Computed values

KVN2 [#129] was studied in r2SCAN+rVV10, where its net magnetization equals 0.0 μB per atom.

Within r2SCAN+rVV10, SbO2F [C2/m] is found to have a G of 38 GPa and an elastic modulus of 92 GPa.

Within DFT-HSE06, AgTeO3 [P21/m] is found to have a theoretical bandgap of 2.7 eV.

Gd3O2Cl5 [#11] was studied in r2SCAN+rVV10, where its crystallographic density D_x equals 5.75 g/cm^3, its decomposition energy ΔE_d (compound minus competing phases) equals 26 meV atom⁻¹ and its cohesive energy (E_coh) equals 5.64 eV/atom.

Within DFT-r2SCAN, FeGaF6 [R-3] is found to have a theoretical bandgap of 2.8 eV.

Li6PdI8 [#225] was studied in DFT-r2SCAN, where its crystallographic density D_x equals 4.51 g/cm^3, its decomposition energy ΔE_d (compound minus competing phases) equals 48 meV atom⁻¹ and its cohesive energy (E_coh) equals 2.70 eV/atom.

Within r2SCAN+rVV10, RbOCN [#57] is found to have a volume of 18 Å³ per atom.

Within DFT-r2SCAN, pseudocubic C3N4 [#215] is found to have a crystallographic density D_x of 3.76 g/cm^3 and a cohesive energy (E_coh) of 5.33 eV/atom. Measurements on C3N4 (cubic (c-C3N4), primitive) find a density of 2.62 g/cm³ (X-ray density, recovered to ambient, X-ray diffraction).

Within DFT-PBE, PbI2 [#12] is found to have a volume of 54 Å³ per atom. When PbI2 (R-3m) is measured, the volume is 41.84 Å³/atom (diffraction).

Ta2OsIrSi2 [#31] was studied in DFT-PBE, where its theoretical bandgap equals 0.0 eV.

Within DFT-r2SCAN, PrBi6Te [#6] is found to have an enthalpy of formation of -0.4 eV/atom.

SrSc2F8 [#12] was studied in DFT-r2SCAN, where its enthalpy of formation equals -4.3 eV/atom.

Sr2TaO3N [Cmcm] was studied in r2SCANh, where its volume equals 15 Å³ per atom.

2H-LiNbSe2 [P63/mmc] was studied in optB86b-vdW, where its crystallographic density D_x equals 5.94 g/cm^3.

Within DFT-HSE06, Th3Zr2Pt5Sn5 [R3m] is found to have a theoretical bandgap of 1.1 eV.

BIBO (BiB3O6) was studied in DD-r2SCANH with spin-orbit coupling, where its difference between the lowest direct and fundamental band gaps (E_dir − E_g) in DD-r2SCANH equals 0.32 eV.